crystal  space group  case  method  remark  result  measured
YLuO₃  P6₃/mmc  -  DFT-PBE  -  density 7.016 g/cm3; mean nearest-neighbour (NN) spacing 2.185 Å; lattice parameter a 3.656 Å; unit-cell parameter c 12.75 Å; mean distance between the lutetium site and the 5 closest atoms 2.139 Å  -
TaWS₂Se₂  P6̄m2  -  PBE+D3(BJ)  -  density 8.427 g/cm3; mean nearest-neighbour (NN) spacing 2.501 Å; lattice parameter a 3.290 Å; unit-cell parameter c 12.33 Å; mean distance between the tungsten site and the 6 closest atoms 2.537 Å  -
Ag₃Bi  Pm3̄m  -  DFT-PBEsol  -  density 11.24 g/cm3; mean nearest-neighbour (NN) spacing 3.030 Å; lattice parameter a 4.285 Å; mean distance between the bismuth site and the 12 closest atoms 3.030 Å  -
RuIr  Cmmm  -  DFT-PBEsol  -  density 17.17 g/cm3; mean nearest-neighbour (NN) spacing 2.660 Å; lattice parameter a 2.672 Å; cell parameter along the b axis 4.601 Å; unit-cell parameter c 4.615 Å; mean distance between the iridium site and the 10 closest atoms 2.665 Å  -
PtSi  P63/mmc  -  DFT-PBEsol  -  density 11.82 g/cm3; mean nearest-neighbour (NN) spacing 2.513 Å; lattice parameter a 3.707 Å; unit-cell parameter c 5.269 Å; mean distance between the silicon site and the 6 closest atoms 2.513 Å  PtSi (orthorhombic, Pnma): density = 12.4 g/cm³ (298 K)
ordered In₀.₇₅Ga₀.₂₅P  Cmmm  -  DFT-PBEsol  -  density 5.761 g/cm3; mean nearest-neighbour (NN) spacing 2.643 Å; lattice parameter a 7.635 Å; cell parameter along the b axis 10.75 Å; unit-cell parameter c 3.778 Å; mean distance between the phosphorus site and the 6 closest atoms 2.688 Å  -
Au₂SnBi  P6̄m2  -  DFT-PBEsol  -  density 12.52 g/cm3; mean nearest-neighbour (NN) spacing 2.827 Å; lattice parameter a 4.458 Å; mean distance between the gold site and the 8 closest atoms 2.889 Å  -
GaAlSb2  R3m  -  DFT (LDA)  -  density 4.989 g/cm3; mean nearest-neighbour (NN) spacing 2.633 Å  -
Pb₂SnZr₃O₉  P3̄m1  -  DFT-r2SCAN  -  density 7.263 g/cm3; mean nearest-neighbour (NN) spacing 2.189 Å; lattice parameter a 5.889 Å; unit-cell parameter c 7.237 Å; mean distance between the zirconium site and the 6 closest atoms 2.089 Å  -
Pb₄CGe₃  Amm2  -  DFT-PBEsol  -  density 7.833 g/cm3; mean nearest-neighbour (NN) spacing 2.523 Å; lattice parameter a 4.264 Å; cell parameter along the b axis 8.621 Å; unit-cell parameter c 12.21 Å; average Pb-site bond length (first coordination sphere) 2.540 Å  -
C₃Si₃N₈  Pm  -  DFT-PBEsol  -  density 3.368 g/cm3; mean nearest-neighbour (NN) spacing 1.529 Å; lattice parameter a 6.924 Å; cell parameter along the b axis 2.669 Å; unit-cell parameter c 7.065 Å; cell angle beta (conventional cell) 118.7 deg  -
cuprite Cu₂O  -  +4.5% [110] uniaxial strain  DFT-PBEsol  -  density 6.210 g/cm3; mean nearest-neighbour (NN) spacing 1.841 Å; minimum distance from Cu to its nearest neighbors 1.840 Å; maximum first-shell bond length around copper 1.844 Å; mean strain normal to the load axis -2.282 %  unstrained Cu2O (cubic, Pn-3m): density = 6 g/cm³ (298 K)
Al2AsSbO8  P222  -  PBE+D3(BJ)  -  density 3.449 g/cm3; mean nearest-neighbour (NN) spacing 1.802 Å; lattice parameter a 5.074 Å; cell parameter along the b axis 5.380 Å; unit-cell parameter c 6.678 Å; mean distance between the antimony site and the 4 closest atoms 1.926 Å  -
MgF₂  P3̄m1  -  PBE+D3(BJ)  -  density 2.835 g/cm3; mean nearest-neighbour (NN) spacing 2.020 Å; lattice parameter a 3.097 Å; mean distance between the fluorine site and the 3 closest atoms 2.020 Å  MgF2 (P42/mnm): density = 3.13 g/cm³ (293 K)
Li₂SeO  P6₃mc  -  DFT (LDA)  -  density 3.627 g/cm3; mean nearest-neighbour (NN) spacing 2.102 Å; lattice parameter a 3.612 Å; unit-cell parameter c 8.820 Å; average Se-site bond length (first coordination sphere) 1.935 Å  -
Ca₂GeO₄  Pbam  -  DFT-r2SCAN  -  density 4.327 g/cm3; mean nearest-neighbour (NN) spacing 2.031 Å; lattice parameter a 5.692 Å; cell parameter along the b axis 9.336 Å; unit-cell parameter c 3.131 Å; mean distance between the germanium site and the 6 closest atoms 1.971 Å  Ca2GeO4 (α): density = 3.62 g/cm³
Mg2Hg4S3Te3  P3m1  -  DFT-PBEsol  -  density 6.356 g/cm3; mean nearest-neighbour (NN) spacing 2.607 Å; lattice parameter a 4.344 Å; unit-cell parameter c 21.26 Å; mean distance between the mercury site and the 4 closest atoms 2.698 Å  -
wurtzite GaAs  P63mc  -  DFT-PBE  -  density 5.062 g/cm3; mean nearest-neighbour (NN) spacing 2.485 Å; lattice parameter a 4.052 Å; unit-cell parameter c 6.675 Å; mean distance between the gallium site and the 4 closest atoms 2.488 Å  a = 3.989, c = 6.564 Å (powder); GaAs (cubic, F-43m): density = 5.307 g/cm³ (single crystal)
Hg₇S₅Se₂  I4̄m2  -  DFT-PBEsol  -  density 7.731 g/cm3; mean nearest-neighbour (NN) spacing 2.567 Å; lattice parameter a 4.218 Å; mean distance between the mercury site and the 4 closest atoms 2.580 Å  -
ZnSnO₂  P4/nmm  -  rev-vdW-DF2  doubtful  density 5.936 g/cm3; unit-cell parameter c 8.009 Å  -
ordered Ge₀.₅Si₀.₅O₂  Fmmm  -  DFT-PBE  -  density 2.309 g/cm3; mean nearest-neighbour (NN) spacing 1.656 Å; lattice parameter a 5.430 Å; cell parameter along the b axis 12.92 Å; unit-cell parameter c 13.50 Å; mean distance between the germanium site and the 4 closest atoms 1.728 Å  -
ZrTiSe4  P4/mmm  -  DFT-PBEsol  -  density 5.808 g/cm3; mean nearest-neighbour (NN) spacing 2.745 Å; lattice parameter a 4.504 Å; unit-cell parameter c 6.411 Å; mean distance between the titanium site and the 8 closest atoms 2.736 Å  -
Pb₂HfTiO₆  Fm3̄m  (001) plane strained biaxially by +2.25%  DFT-PBEsol  -  density 9.194 g/cm3; mean nearest-neighbour (NN) spacing 2.151 Å; minimum distance from Pb to its nearest neighbors 2.849 Å; maximum first-shell bond length around lead 2.901 Å; out-of-plane strain ε_⊥ for the (001) orientation -1.389 %  -
Bi2InGaO6  R3  -  DFT-PBEsol  -  density 8.448 g/cm3; mean nearest-neighbour (NN) spacing 2.098 Å; lattice parameter a 5.670 Å; unit-cell parameter c 14.79 Å; mean distance between the bismuth site and the 6 closest atoms 2.385 Å  -